When MgZnSnAl2 (space group I4mm, no. 107) is calculated with r²SCAN, the formation energy from the elements is 0.1 eV atom⁻¹.
We ran r²SCAN on Sr3As2O8 (space group R-3m) (on the lattice of Sr3Nb2O8) and found that its hole effective mass mh* harmonically averaged over directions is 2.539 m_0.
When ordered BaS0.2Se0.8 (space group Immm, no. 71) is calculated with r²SCAN (remark: doubtful), the effective mass of electrons is 0.43 m_0.
We ran GGA-PBEsol on Sc2Ru3Co (space group R-3m) (+1% uniaxial strain along [0001]) and found that its total magnetic moment per atom is 0.1 Bohr magnetons per atom.
When Co2MgSi (space group Fm-3m, no. 225) is calculated with r²SCAN, the density of states N(E) averaged over approximately EF ± 0.2 eV is 0.432 states/eV per atom, the mean carrier speed at the Fermi energy is 2.837 10⁵ m/s, the modulus of rigidity (Hill average) is 110.3 GPa, the isotropic Young's modulus in the Voigt–Reuss–Hill (VRH) scheme is 276.8 GPa, the second-order elastic constant C11 is 312.1 GPa and the second-order elastic constant C12 is 125.2 GPa.
We ran PET-MAD-S 1.6 (machine-learned potential) on LiAg2BiSe4 (space group I-4, no. 82) and found that its mean atomic volume is 27 A^3/atom.
We ran r²SCAN on NbAs2 (space group C2/m, no. 12) (started as C2/m) and found that its lattice parameter a is 9.370 angstrom, its unit cell dimension b is 3.415 angstrom, its lattice parameter c is 7.836 angstrom, its ρ_calc is 7.386 g/cc, its average nearest-neighbor distance is 2.609 angstrom and its conventional-cell β is 119.5 deg. In the lab, it shows a = 9.356, c = 7.797 Å (monoclinic C12/m1, powder XRD, on the paper's own axes) and a density of 7.41 g/cm³ (monoclinic).
We ran r²SCAN on Sc3AlN4 (space group C2/m) and found that its energy difference ΔE with respect to the P2/m ordered configuration is -11.52 meV atom⁻¹.
When Nb2Ir3Zn (space group P4/mmm, no. 123) is calculated with MACE-MPA-0 (machine-learned potential), the second-order elastic constant C44 is 105.3 GPa, the ν (Hill average) is 0.333, the polycrystalline longitudinal sound velocity is 4.845 km s⁻¹, the transverse acoustic velocity vT in polycrystalline form is 2.422 km s⁻¹ and the ΘD (elastic) is 324.3 K.
When ZrNb6Au (space group Amm2) is calculated with GGA-PBEsol, the density of states N(E) averaged over approximately EF ± 0.2 eV is 0.883 states/eV per atom.
When Tl2MgCl2I2 (space group I4/mmm) (at 1.5 GPa) is calculated with r²SCAN, the modulus of rigidity (Hill average) is 13.51 GPa, the isotropic Young's modulus in the Voigt–Reuss–Hill (VRH) scheme is 35.55 GPa, the second-order elastic constant C11 is 57.44 GPa, the second-order elastic constant C12 is 26.31 GPa and the second-order elastic constant C13 is 17.17 GPa.
When LaGa2 (space group P6/mmm) (+2% uniaxial strain along [1-100]) is calculated with MS2, the density of states N(E) averaged over approximately EF ± 0.2 eV is 0.530 states/eV per atom, the mean carrier speed at the Fermi energy is 4.820 10⁵ m/s, the strain energy Es is 4.192 meV atom⁻¹ and the uniaxial stress σ (positive in tension) is 2.841 GPa.
We ran GGA-PBEsol on RuNiCu (space group Imm2, no. 44) (at 5 GPa) and found that its density of states N(E) averaged over approximately EF ± 0.2 eV is 1.462 states/eV per atom and its mean carrier speed at the Fermi energy is 2.096 10⁵ m/s.
When Zr5PbSe8 (space group C2/m, no. 12) is calculated with r²SCAN+rVV10, the formation energy from the elements is -1.3 eV atom⁻¹.
We ran GGA-PBEsol on LuOH (space group F-43m, no. 216) and found that its second-order elastic constant C44 is 75.46 GPa, its ν (Hill average) is 0.260, its polycrystalline longitudinal sound velocity is 5.166 km s⁻¹, its transverse acoustic velocity vT in polycrystalline form is 2.941 km s⁻¹ and its ΘD (elastic) is 434.8 K.
We ran r²SCAN+D3(BJ) on TiSn2Se3S3 (space group R3, no. 146) and found that its mean atomic volume is 24 A^3/atom.
When TaHg3 (space group P-6m2) (on the lattice of TaAu3) is calculated with PET-OMat-S (machine-learned potential), the bulk modulus K is 201 GPa.
We ran GGA-PBEsol on MgCuGaTe3 (space group Cm, no. 8) and found that its modulus of rigidity (Hill average) is 18.48 GPa, its isotropic Young's modulus in the Voigt–Reuss–Hill (VRH) scheme is 49.10 GPa, its ν (Hill average) is 0.329, its polycrystalline longitudinal sound velocity is 3.740 km s⁻¹ and its transverse acoustic velocity vT in polycrystalline form is 1.890 km s⁻¹.
When CaCu2O2 (space group I41/amd) is calculated with HSE, the ρ_calc is 4.948 g/cc, the average nearest-neighbor distance is 1.936 angstrom, the lattice parameter a is 5.301 angstrom, the lattice parameter c is 9.515 angstrom and the ⟨dNN⟩ (Ca site, 6-fold coordination) is 2.527 angstrom.
We ran MS1 on Zn2HfSe4 (space group I-42m, no. 121) and found that its formation energy from the elements is -0.8 eV atom⁻¹.
When Sc2TaC2 (space group C2/c) is calculated with GGA-PBEsol (remark: without LO-TO splitting), the highest Γ-point phonon frequency is 698 cm⁻¹.
We ran GGA-PBEsol on ScAuGa (space group Imm2) and found that its theoretical band gap is 0.0 eV.
We ran GGA-PBEsol on Ca3Mg2Au2P4 (space group P-3m1, no. 164) and found that its formation energy from the elements is -0.9 eV atom⁻¹.
When SrSbO3 (space group C2/m, no. 12) is calculated with HSE, the formation energy from the elements is -2.1 eV atom⁻¹.
When RuTiTaO6 (space group P42nm, no. 102) (-0.5% biaxial strain in the (001) plane) is calculated with r²SCAN, the lattice parameter a is 4.699 angstrom, the lattice parameter c is 8.956 angstrom, the ρ_calc is 7.152 g/cc, the average nearest-neighbor distance is 1.968 angstrom, the shortest Ta–neighbor distance in the first coordination shell is 1.967 angstrom and the maximum first-shell Ta–neighbour separation r_max is 2.016 angstrom.
When Na2HgSnSe4 (space group I-42m, no. 121) is calculated with DFT-LDA, the mean atomic volume is 24 A^3/atom.
We ran PBE0 on Ag2In4BiSbTe4 (space group C222, no. 21) and found that its theoretical min. direct gap is 0.769 eV.
We ran optB88-vdW on Rb2SnSeTe (space group P21/m) (remark: doubtful: it includes the strain energy of another functional's geometry) and found that its formation energy from the elements is -0.9 eV atom⁻¹.
When CsNa2BiSe4 (space group I-42m, no. 121) is calculated with vdW-DF-cx, the bulk modulus K is 20 GPa.
We ran GGA-PBEsol on C40 CrSi2 (space group P6222) (+0.75% biaxial strain in the (0001) plane) and found that its mean atomic volume is 12 A^3/atom. In experiments on unstrained CrSi2 (P6422), the volume is 12.02 Å³/atom (diffraction).
When Mg3Cd2HgSe6 (space group P3m1) (at 4 GPa) is calculated with GGA-PBEsol, the effective mass of electrons is 0.11 m_0.
We ran PET-OMat-S (machine-learned potential) on CoPt2PdGe4 (space group Pm) and found that its formation energy from the elements is -0.4 eV atom⁻¹.